ZrVN2 (space group P4/mmm) was studied in LDA (remark: doubtful), where its net magnetic moment μ equals 0.08 μB/atom. Ba2ZrHfO6 (space group P4/mmm) was studied in PBEsol, where its ρ_calc equals 7.318 g/cm3, its nearest-neighbor distance averaged over all atoms equals 2.254 Å, its lattice parameter a equals 4.172 Å, its c-axis length equals 8.347 Å and its mean distance between the hafnium site and the 6 closest atoms equals 2.081 Å. TiSSe (space group P3m1) (same cell size and shape as SnSSe) was studied in LDA (remark: doubtful: the gap is so narrow that the bands may be crossed or inverted), where its calculated minimum vertical band gap equals 0.163 eV. forsterite (Mg2SiO4) (space group Pnma) (+1.5% uniaxial strain along [100], other dimensions held) was studied in r2SCAN, where its nearest-neighbor distance averaged over all atoms equals 1.760 Å, its shortest Mg–neighbor distance in the first coordination shell equals 2.066 Å and its longest Mg–X distance (X = first-shell neighbor) equals 2.212 Å. Within PBE, the barium magnesium zirconium antimonide Ba3Mg2Zr3Sb10 (space group Amm2) is found to have a ΔEf of -0.46 eV per atom. Within r2SCAN, ordered WGe0.5Si1.5 (space group Aem2) is found to have a ΔEf of -0.18 eV per atom. hexagonal GaPtMn (opposite spins on successive (10-10) layers) was studied in LDA, where its D(E) averaged from about 0.4 eV below to about 0.4 eV above EF equals 0.662 states/eV per atom and its max. atomic spin moment ms equals 3.476 Bohr magnetons. Within PBEsol, the yttrium tantalum oxide YTaO4 (space group P-4m2) (at p = 6 GPa) is found to have a mean atomic volume of 10.9 Å³/atom. Experimentally, YTaO4 (P2/c) at ambient pressure has a volume of 12.25 Å³/atom (diffraction).